Computed values

Experiment gives GdTiO3 (Pnma) a saturation moment per atom of 1.16 μB (at high field, magnetization). According to DFT-r2SCAN, GdTiO3 (Pnma) has a highest magnetic moment on any atom of 6.80 μB, a spontaneous magnetization of 1.19 T and an energy of the lowest non-ferromagnetic order relative to the ferromagnetic state of -35 meV per magnetic atom.
According to r²SCAN+U, Mn5V4O12 (C2/c) has a highest magnetic moment on any atom of 4.01 μB, a spontaneous magnetization of 0.15 T and an energy of the lowest non-ferromagnetic order relative to the ferromagnetic state of -21 meV per magnetic atom.
At the r²SCAN+U level, Ni34Mn3O40 (I4/mmm) shows a highest magnetic moment on any atom of 2.66 μB, a spontaneous magnetization of 0.05 T and an energy of the lowest non-ferromagnetic order relative to the ferromagnetic state of -96 meV per magnetic atom.
When LaCu3Cr4O12 (Im-3) is measured, the ordered moment is 1.6 μB (for Cr, 5 K, neutron powder diffraction). At the r²SCAN+U level, A-site-ordered perovskite LaCu3Cr4O12 shows a highest magnetic moment on any atom of 2.22 μB, a spontaneous magnetization of 0.00 T and an energy of the lowest non-ferromagnetic order relative to the ferromagnetic state of -96 meV per magnetic atom.
At the r²SCAN+U level, CuMn2(PO4)2 (P-1) shows a highest magnetic moment on any atom of 4.20 μB, a spontaneous magnetization of 0.68 T and an energy of the lowest non-ferromagnetic order relative to the ferromagnetic state of -23 meV per magnetic atom.
According to DFT-r2SCAN, quadruple perovskite PrCu3Mn4O12 (Im-3) (remark: 4f moments left out; the magnetic order is undecided) has a highest magnetic moment on any atom of 2.73 μB, a spontaneous magnetization of 0.60 T and a magnitude of the spin polarisation P at the Fermi energy of 100 %.
When CoMn2O4 (spinel) is measured, the saturation moment per atom is 0.014 μB (4 K). At the DFT-r2SCAN level, CoMn2O4 (I41/amd) shows a highest magnetic moment on any atom of 3.28 μB, a spontaneous magnetization of 0.78 T and an energy of the lowest non-ferromagnetic order relative to the ferromagnetic state of -111 meV per magnetic atom.
According to r²SCAN+U, rhodonite (MnSiO3) (remark: the magnetic order is undecided) has a highest magnetic moment on any atom of 4.26 μB, a spontaneous magnetization of 0.20 T and an energy of the lowest non-ferromagnetic order relative to the ferromagnetic state of -6 meV per magnetic atom.